Computed values

- double perovskite Ca$_2$AlNbO$_6$: DFT-HSE06 net magnetic moment 0.00 μB/atom
- silver(I) selenide (No. 14): DFT-HSE06 theoretical band gap 0.57 eV; vs experiment: Ag2Se (P212121): band gap = 0.08 eV (293 K)
- La$_3$AsSe$_3$ (No. 161), (01$\bar{1}$2) surface plane: r2SCAN+rVV10 surface energy 0.94 J/m2
- Ra$_3$SiO$_5$ (No. 140): G0W0 with spin-orbit coupling theoretical band gap 5.16 eV
- Y$_2$Be$_2$SiO$_7$ (No. 4), site: Y1: an estimate of Ce³⁺'s light (PBEsol ΔSCF and a learned potential's force constants) estimated Stokes shift of Ce³⁺ 0.24 eV, estimated width of each of Ce³⁺'s two emission bands at 300 K 211 meV
- MgZrBr$_3$ (No. 12): DFT-r2SCAN density 4.07 g/cm³, energy above competing phases 226 meV/atom, cohesive energy 3.55 eV/atom
- BaAl2Si2O8 (P4222): DFT-PBEsol volume 16.7 Å³/atom; vs experiment: BaAl2Si2O8 (P21/c): volume = 14.35 Å³/atom (diffraction)
- KSr$_7$V$_4$O$_{16}$TeBr (No. 1): DFT-r2SCAN theoretical least direct gap 2.14 eV